{"compound": "KInCl4", "space_group": "I-4, #82", "method": "QSGW", "theoretical smallest direct gap [eV]": 7.460}
{"compound": "In6PAs3Sb2", "space_group": "P-4m2", "method": "DFT-HSE06", "theoretical smallest direct gap [eV]": 0.235}
{"compound": "β-CuAlO2", "method": "DFT-HSE06", "theoretical smallest direct gap [eV]": 2.172}
{"compound": "Ca2InSbO6", "space_group": "C2/m, #12", "method": "RS-DDH", "theoretical smallest direct gap [eV]": 4.810, "observed": "Ca2InSbO6 (P21/c): band gap = 4.5 eV (powder, diffuse reflectance)"}